Simulation summary

The neutral Sb self-interstitial (Sb<sub>i</sub>) in In<sub>5</sub>GaAs<sub>2</sub>Sb<sub>4</sub> [No. 6] (24-atom host supercell) was studied in r2SCAN, where its density of electronic states g(E) within roughly 0.4 eV on either side of the Fermi level equals 0.408 states/eV per atom.

Within r2SCAN, BeAg₂SnSe₄ [I4̄2m] is found to have a lattice parameter along the a axis of 5.556 angstrom and a cell length c of 12.68 angstrom.

Within r2SCAN, MoPt<sub>7</sub>N<sub>16</sub> [No. 1] (closely spaced dopants) is found to have a shortest Mo–Mo distance of 2.812 angstrom.

A fluorine atom occupying an oxygen lattice site (F_O) (site 7 of 7) in CaMnP₂O₇ (calcium manganese pyrophosphate) [P1̄] (substitution level 1/28) was studied in HSE06, where its calculated max. energy gap near E<sub>F</sub> equals 3.076 eV, its calculated energy gap between occupied and unoccupied states equals 1.497 eV, its net spin magnetic moment per cell equals 19 μ_B and its maximum atom-resolved spin moment equals 4.492 μ_B.

SrCuGe [No. 198] was studied in PET-MAD-S 1.6 (machine-learned potential), where its formation energy equals -0.45 eV per atom.

Within HSE06, a (100)-oriented slab of LaCoPO (~10 Å thick, outermost La replaced by Lu) (remark: doubtful) is found to have a density of electronic states g(E) within roughly 0.2 eV on either side of the Fermi level of 0.175 states/eV per atom.

Within r²SCAN+D3(BJ), the (001) SrN surface [No. 12] (6.6 Å thick film) is found to have a workfunction of 1.79 eV.

Within PBEsol, F substituting for O (site 2 of 2) in NaFeO2 [Pc] (1 in 16) is found to have a net spin magnetic moment per cell of 1 μ_B and a maximum atom-resolved spin moment of 3.365 μ_B.

As on the Ge site (As<sub>Ge</sub>) in L12 Ni<sub>3</sub>Ge [No. 221] (As doping level: 12.5%) was studied in r2SCAN, where its lattice parameter along the a axis equals 3.534 angstrom, its mean dopant-site bond length (CN = 12) equals 2.501 angstrom and its atomic volume change ΔΩ/Ω<sub>0</sub> equals 0.126 %.

Within LDA, Ag on the Al site (Ag<sub>Al</sub>) in AlB<sub>2</sub> [No. 191] (site fraction 1/24) is found to have a density of electronic states g(E) within roughly 0.4 eV on either side of the Fermi level of 0.129 states/eV per atom.

Within r2SCAN, RbCdInI<sub>5</sub>Br [No. 1] is found to have a density of 4.298 g/cm^3, a mean nearest-neighbour distance of 2.927 angstrom, a lattice parameter along the a axis of 7.478 angstrom, a unit-cell edge length b of 7.484 angstrom, a cell length c of 8.069 angstrom and an average distance between Br and its 2 nearest neighbours of 2.782 angstrom.

A neutral vacant Se site (Va<sub>Se</sub>) (site 6 of 6) in Sn<sub>3</sub>GeS<sub>2</sub>Se<sub>6</sub> [No. 156] (36-atom host supercell) was studied in r²SCAN+D3(BJ), where its average outward relaxation of the first-neighbor shell around the defect equals 0.185 angstrom and its maximum atomic displacement in the host lattice equals 0.436 angstrom.

Cr<sub>4</sub>AgZnTe<sub>4</sub>Se<sub>4</sub> [No. 44] was studied in HSE06 (remark: doubtful: it includes the strain energy of another functional's geometry), where its formation energy equals -0.61 eV per atom.

As on the N site (As<sub>N</sub>) in Nb<sub>2</sub>CN [No. 36] (site fraction 1/8) was studied in HSE06, where its substitution energy equals 3.78 eV.

Sn on the Al site (Sn<sub>Al</sub>) in AuAl [No. 162] (site fraction 1/18) was studied in rev-vdW-DF2 (remark: doubtful: it includes the strain energy of another functional's geometry), where its substitution energy equals 1.30 eV.

the (100) Pd<sub>4</sub>Au<sub>7</sub> surface [No. 2] (9.6 Å thick film) was studied in LDA, where its density of electronic states g(E) within roughly 0.2 eV on either side of the Fermi level equals 0.507 states/eV per atom.

Within HSE06, V3SnO8 [P2] is found to have a density of electronic states g(E) within roughly 0.4 eV on either side of the Fermi level of 0.001 states/eV per atom and a maximum atom-resolved spin moment of 0.892 μ_B.

Within r2SCAN, a neutral vacant Rh site (Va<sub>Rh</sub>) in Y<sub>5</sub>Rh<sub>2</sub>Pt [No. 69] (32-atom host supercell) is found to have an average outward relaxation of the first-neighbor shell around the defect of -0.006 angstrom and a maximum atomic displacement in the host lattice of 0.318 angstrom.

Si on the As site (Si<sub>As</sub>) in FrRb<sub>2</sub>Ag<sub>3</sub>As<sub>2</sub> [No. 166] (site fraction 1/8) was studied in r2SCAN, where its net spin magnetic moment per cell equals 1 μ_B and its maximum atom-resolved spin moment equals 0.243 μ_B.

Within r²SCAN+D3(BJ), a two-dimensional (2D) nanosheet of ZrTi<sub>3</sub>Se<sub>8</sub> [No. 166] (2 layers thick) is found to have a cleavage energy E<sub>cl</sub> of 0.38 J/m^2.

the (110) ZnGeN<sub>2</sub> surface [No. 122] (9.6 Å thick film) was studied in MACE-MPA-0 (machine-learned potential), where its surface energy σ equals 1.64 J/m^2.

HfZr2Ru9C3 [P-3m1] was studied in SevenNet-l3i5 (machine-learned potential), where its formation energy equals -0.36 eV per atom.

Within EAM (force field), Zr3Ti5Au2Ag2 [Imm2] (remark: doubtful: it relaxed to a cell whose proportions differ from the given one's by over 8%) is found to have a K<sub>0</sub> of 108 GPa.

Within LDA, Sr<sub>3</sub>IrO<sub>6</sub> [No. 12] is found to have a net magnetic moment μ of 0.18 μ_B/atom.

Within r2SCAN, SnGe2SiO8 [P2/m] is found to have a hole effective mass (harmonic mean over directions) of 1.413 mₑ and a max. Γ phonon freq. (computed cell) of 876.1 cm⁻¹.

GaAl<sub>3</sub>InBP<sub>6</sub> [No. 8] was studied in r2SCAN, where its hole effective mass (harmonic mean over directions) equals 0.412 mₑ.

Zn<sub>2</sub>SiO<sub>4</sub>-V was studied in PBEsol, where its lattice parameter along the a axis equals 5.753 angstrom, its unit-cell edge length b equals 11.52 angstrom and its cell length c equals 8.396 angstrom. In experiments on it, a = 5.74, b = 11.507, c = 8.396 Å (diffraction, on the paper's own axes).

The (10-11) surface of Sc4HfAl2 [R-3m] (8.2 Å film) was studied in r2SCAN, where its mean nearest-neighbour distance equals 2.790 angstrom, its slab thickness between the outermost nuclei equals 7.584 angstrom and its minimum interatomic distance equals 2.678 angstrom.

A sheet of WMoS3Se [C2/m] (1 layer) was studied in LDA (remark: doubtful), where its VBM depth below vacuum equals 5.84 eV.

Within HISS, the (10-10) HfMo<sub>2</sub>N<sub>3</sub> surface [No. 182] (8.7 Å thick film) (remark: doubtful: the differences between the cells may be largely numerical noise or rounding) is found to have a workfunction of 3.15 eV.

Within PET-OMAD-S+D3(BJ) (machine-learned potential), TaMoReSe<sub>6</sub> [No. 8] is found to have a volume per atom of 18.9 Å3/atom.

In substituting for Al in Ga5AlSb6 [Pmm2] (1 in 4) was studied in r2SCAN, where its substitution energy equals 0.15 eV.